{"compound": "Mg2TaSb3O12", "space_group": "No. 35", "method": "MACE-MPA-0 (machine-learned potential)", "V/N [Å^3/atom]": 11.6}
{"compound": "Ta3SnTe6", "space_group": "No. 193", "method": "MACE-MPA-0 (machine-learned potential)", "isotropic shear modulus μ (Hill approximation) [GPa]": 21.62, "VRH Young's modulus [GPa]": 53.57, "C11 [GPa]": 84.47, "C12 [GPa]": 18.11, "C13 [GPa]": 20.67, "C33 [GPa]": 38.91}
{"compound": "Co4InP10", "space_group": "No. 160", "method": "PBE", "V/N [Å^3/atom]": 16.3}
{"compound": "Mn2GaAlPb2", "space_group": "No. 99", "method": "MACE-MPA-0 (machine-learned potential)", "softest optical mode frequency at q = 0 (negative if unstable) [cm-1]": 50.29}
{"compound": "BiSbSTe2", "system": "sheet", "method": "r2SCAN", "remark": "doubtful", "E_vac − E_CBM [eV]": 4.33}
{"compound": "GaAlAsSb", "space_group": "No. 160", "system": "+2.4% biaxial strain in the (0001) plane", "method": "PBEsol", "remark": "doubtful: the k-mesh, or the interpolation on it, may be too coarse; without LO-TO splitting", "highest phonon wavenumber at q = 0 (without LO–TO splitting) [cm-1]": 341}
{"compound": "BaSr2Ru3O9", "space_group": "No. 123", "system": "-0.8% biaxial strain in the (100) plane", "method": "MACE-MPA-0 (machine-learned potential)", "E(ε) − E(0) [meV atom⁻¹]": 1.114, "mean in-plane normal stress in the tension-positive convention [GPa]": -1.750}
{"compound": "Ca3BN3", "space_group": "P4/mmm", "method": "HSE06@PBE", "calculated band gap E_g [eV]": 1.61}
{"compound": "PbV3Ge4", "space_group": "No. 38", "method": "SevenNet-0 (machine-learned potential)", "remark": "doubtful: it relaxed to a cell whose proportions differ from the given one's by over 8%", "softest optical mode frequency at q = 0 (negative if unstable) [cm-1]": -68.91}
{"compound": "CaCo2ZrO6", "space_group": "R32", "method": "PBEsol", "V/N [Å^3/atom]": 9.6}
{"compound": "Pt2MgCoO4", "space_group": "No. 10", "method": "PBEsol", "ΔE_f [eV/atom]": -1.24}
{"compound": "SnW2S3Se3", "system": "sheet", "method": "PBEsol", "remark": "doubtful", "workfunction [eV]": 5.63}
{"compound": "orthorhombic BaTiO3", "system": "+3.6% biaxial strain in the (001) plane", "method": "LDA", "V/N [Å^3/atom]": 13.0, "expt.": "unstrained BaTiO3 (Amm2): volume = 12.87 Å³/atom (diffraction)"}
{"compound": "TiO2", "space_group": "P42/nmc", "method": "GLLB-SC", "conduction-band effective mass [mₑ]": 1.05, "expt.": "TiO2 (anatase, I41/amd): electron mass = 1 m_e (single crystal)"}
{"compound": "Ga3Al2InSb6", "space_group": "Cm", "system": "+0.8% uniaxial strain along [100]", "method": "PBEsol", "lattice parameter along the a axis [Å]": 6.267, "b-axis length [Å]": 16.74, "lattice parameter c [Å]": 6.223, "crystallographic density D_x [g cm⁻³]": 6.507, "mean nearest-neighbour distance [Å]": 2.827, "shortest In–X distance (X in the first shell) [Å]": 2.972}
{"compound": "ZrSn3S8", "space_group": "R-3m", "system": "-0.8% uniaxial strain along [0001]", "method": "PET-OMat-S (machine-learned potential)", "remark": "without LO-TO splitting", "highest phonon wavenumber at q = 0 (without LO–TO splitting) [cm-1]": 310}
{"compound": "Nb2O5", "space_group": "Pmmn", "system": "+2% uniaxial strain along [001]", "method": "PBEsol", "remark": "without LO-TO splitting", "highest phonon wavenumber at q = 0 (without LO–TO splitting) [cm-1]": 962, "expt.": "unstrained Nb2O5 (H, P2/m): highest zone-centre phonon = 995 cm⁻¹ (298 K)"}
{"compound": "SbNbO4", "space_group": "Pna21", "system": "-1% biaxial strain in the (001) plane", "method": "r2SCAN", "softest optical mode frequency at q = 0 (negative if unstable) [cm-1]": 50.20, "average ε_∞": 5.732, "long-wavelength refractive index n_∞ averaged over polarisation directions": 2.394, "expt.": "unstrained SbNbO4 (stibiocolumbite, Pna21): refractive index = 2.4588 (at 589 nm, greatest principal value, natural mineral, may contain Ta)"}
{"compound": "AuCu3-type LaSn3", "method": "PBEsol", "remark": "doubtful", "density of states within about 0.2 eV of the Fermi energy [states/eV per atom]": 0.623, "avg. Fermi velocity v_F [10⁵ m/s]": 5.904}
{"compound": "HfWO5", "space_group": "No. 6", "system": "-1% biaxial strain in the (001) plane", "method": "PBEsol", "E(ε) − E(0) [meV atom⁻¹]": 3.110, "mean in-plane normal stress in the tension-positive convention [GPa]": -3.327}
{"compound": "AuBr", "space_group": "No. 225", "method": "WC", "V/N [Å^3/atom]": 22.9, "expt.": "AuBr (I41/amd): volume = 27.85 Å³/atom (diffraction)"}
{"compound": "2H-GaP", "method": "TASK", "remark": "doubtful", "conduction-band effective mass [mₑ]": 0.20, "expt.": "GaP (F-43m): electron mass = 0.34 m_e (300 K, optical)"}
{"compound": "Co2PBr", "space_group": "No. 156", "method": "rev-vdW-DF2", "net spin moment [μ_B/atom]": 0.34}
{"compound": "LuTaO4", "space_group": "No. 65", "method": "PBEsol", "isotropic shear modulus μ (Hill approximation) [GPa]": 87.74, "VRH Young's modulus [GPa]": 228.9, "Poisson's ratio ν_H in the Hill approximation": 0.304, "longitudinal wave speed c_L in a polycrystal [km s⁻¹]": 5.853, "shear sound speed (polycrystalline) [km s⁻¹]": 3.103}
{"compound": "Ba2LaNbO6", "space_group": "No. 12", "system": "-0.8% biaxial strain in the (010) plane", "method": "r2SCAN", "lattice parameter along the a axis [Å]": 10.44, "b-axis length [Å]": 6.136, "lattice parameter c [Å]": 6.122, "crystallographic density D_x [g cm⁻³]": 6.236, "mean nearest-neighbour distance [Å]": 2.171, "shortest La–X distance (X in the first shell) [Å]": 2.372}
{"compound": "NbP", "space_group": "P63/mmc", "system": "started as wurtzite", "method": "AM05", "bulk modulus [GPa]": 147, "expt.": "NbP (I41md): bulk modulus = 207 GPa (synchrotron XRD in a diamond anvil cell)"}
{"compound": "Ga4Al4P7As", "space_group": "P3m1", "system": "+1% uniaxial strain along [0001], other dimensions held", "method": "GFN1-xTB (tight binding)", "E(ε) − E(0) [meV atom⁻¹]": 0.969, "uniaxial stress (+ tensile, − compressive) [GPa]": 1.390}
{"compound": "high-temperature clinoenstatite (MgSiO3)", "space_group": "No. 15", "system": "-0.75% biaxial strain in the (001) plane", "method": "rigid-ion Morse (force field)", "V/N [Å^3/atom]": 10.9, "expt.": "unstrained MgSiO3 (Pbca): volume = 10.39 Å³/atom (diffraction)"}
{"compound": "NbSn2STe4Se", "system": "sheet", "method": "PBE", "workfunction [eV]": 5.07}
{"compound": "SnSi3O8", "space_group": "P2/m", "system": "+0.75% uniaxial strain along [001]", "method": "r2SCAN", "hole conductivity effective mass (directional harmonic mean) [mₑ]": 1.359, "E(ε) − E(0) [meV atom⁻¹]": 0.380, "uniaxial stress (+ tensile, − compressive) [GPa]": 2.115}
{"compound": "LiCaSn2", "space_group": "F-43m", "method": "PET-MAD-S 1.6 (machine-learned potential)", "ΔE_f [eV/atom]": -0.26}
{"compound": "Co2Ni3CuAl6", "space_group": "No. 8", "method": "PBE", "shortest Cu–X distance (X in the first shell) [Å]": 2.498, "maximum first-shell Cu–neighbour separation r_max [Å]": 2.927}